| formula | space group | system | functional | remark | result | measured |
|---|---|---|---|---|---|---|
| orthorhombic Al3B5Si | Amm2 | - | PET-MAD-S 1.6 (machine-learned potential) | - | E_form 0.16 eV per atom | - |
| rhombohedral TiBaO3 | - | +1% biaxial strain in the (0001) plane | PBEsol | - | a 5.706 Å; c-axis length 6.924 Å; ρ 5.951 g cm⁻³; mean nearest-neighbour (NN) spacing 2.055 Å; shortest bond length from Ba to its first coordination sphere 2.767 Å; maximum first-shell bond length around barium 2.907 Å | unstrained TiBaO3 (R3m): a = 5.656, c = 6.953 Å (diffraction); unstrained TiBaO3 (tetragonal, P4mm): density = 6000 kg/m³ |
| cubic BAl3N4 | P-43m | - | LAK | - | volume 9.3 Å^3/atom | - |
| cubic BiIn | F-43m | - | PBE | - | volume 40.2 Å^3/atom | BiIn (P4/nmm): volume = 29.88 Å³/atom (diffraction) |
| monoclinic ZrHfSe3Te | P2_1/m | - | PBE+D3(BJ) | - | volume 25.5 Å^3/atom | - |
| Sc3Al2InN6 | Pmm2 | - | PBEsol | - | electron effective mass m* 0.41 m_e | - |
| rhombohedral ordered Ge1.5Si1.5N4 | R3 | +1% uniaxial strain along [0001], other dimensions held | PBE | - | electron effective mass m* 0.33 m_e | - |
| rhombohedral GeBiSbS4 | R3m | - | r2SCAN | doubtful: the gap is so narrow that the bands may be inverted | harmonic mean of the directional hole effective masses 2.360 m_e | - |
| hexagonal NbTa2N3 | P-6 | - | PBEsol | - | volume 11.2 Å^3/atom | - |
| orthorhombic Ti2ZrHfO8 | C222 | +2% uniaxial strain along [010] | PBEsol | - | strain energy per atom 1.778 meV atom⁻¹; applied uniaxial stress (σ > 0 for tension) 2.424 GPa | - |
| cubic AlPdZn2 | F-43m | - | r2SCAN | - | E_form -0.35 eV per atom | - |
| rhombohedral Mo4W3 | R-3m | - | AM05 | - | electronic DOS in a window of about ±0.2 eV centered on the Fermi energy 0.775 states/eV per atom | - |
| rhombohedral NbSSe | R3m | on the lattice of MoSSe | r2SCAN+rVV10 | - | theoretical bandgap energy 0.00 eV | - |
| tetragonal NbVO4 | P-42_1m | no spin | PBEsol | - | theoretical bandgap energy 0.00 eV | - |
| wurtzite SnC | - | - | LDA | - | E_form 0.81 eV per atom | - |
| tetragonal AlGa2SbAs2 | I-4m2 | - | PBE | doubtful: the gap is so narrow that the bands may be crossed or inverted | theoretical bandgap energy 0.13 eV | - |